At the GGA-PBEsol level, KLaCrO₄ (#63) (Amm2-ordered, unlike-pair fraction 78%) shows a near-Fermi-level density of states (DOS, window half-width ≈ 0.4 eV) of 0.343 states/eV per atom, a degree of spin polarisation around E_F of 91.47 % and a largest local spin magnetic moment μ_spin of 1.784 μ_B. At the PET-OMat-S (machine-learned potential) level, CSi₉ (#160) shows an enthalpy of formation of 0.18 eV/atom. According to PET-OMAD-S (machine-learned potential), dhcp Al (P63/mmc) has a volume per atom of 16.2 Å3/atom. When Al (Fm-3m) is measured, the volume is 16.60 Å³/atom (diffraction). At the GGA-PBE level, NiNbS₄ (#187) (-1.2% biaxial strain parallel to (0001)) shows a near-Fermi-level density of states (DOS, window half-width ≈ 0.2 eV) of 0.561 states/eV per atom. At the GGA-PBE level, InN (+1.5% biaxial strain in (0001), no Poisson relaxation) shows an average nearest-neighbour interatomic distance of 2.203 Å, a shortest N nearest-neighbour distance of 2.203 Å and a first-shell N bond distance (max.) of 2.204 Å. At the rev-vdW-DF2 level, SrZn2N2 (P2/m) (+1.6% uniaxial strain along [100]) shows a volume per atom of 15.1 Å3/atom. According to LDA, Cs2NaYCl6 (P4/mmm) (P4/mmm order with 67% unlike pairs) has an energy relative to the Fm3̄m ordering of 40.97 meV/atom. At the WC level, L12 TiPt₃ (#221) shows an enthalpy of formation of -0.88 eV/atom.